Computed values

With PBEsol, we obtain for a (110)-oriented zincblende InBi surface (slab thickness = 14.2 Å) a calculated energy band gap of 0.00 eV.
Calculations on orthorhombic Zr₃NbTi₄Si₈ (Pmm2, #25) with AM05 yield a calculated energy band gap of 0.00 eV.
Calculations on the (11-20) surface of AuCuSn2 (P-3m1) (8.6 Å film) with LDA yield a calculated energy band gap of 0.00 eV.
With vdW-DF-C09, we obtain for a (110)-oriented AlSb surface (slab thickness = 13.1 Å) a calculated energy band gap of 0.73 eV. As measured, bulk AlSb (F-43m) has a band gap of 1.6 eV.
With HSE06@PBE, we obtain for cubic ordered Si₀.₂₅Ge₀.₇₅C (P4̄3m, #215) a calculated energy band gap of 2.52 eV.
Calculations on a (112̄0)-oriented rhombohedral PbSnSTe surface (R3m, #160) (slab thickness = 6.5 Å) with HSE06 yield a calculated energy band gap of 0.68 eV.
With PBE+D4, we obtain for a (112̄0)-oriented hexagonal LaCu₂ surface (P6/mmm, #191) (slab thickness = 6.4 Å) a calculated energy band gap of 0.00 eV.
Calculations on monoclinic ZrPtS₂Se₂ (Pm, #6) with PBE+D3(BJ) yield a calculated energy band gap of 0.34 eV.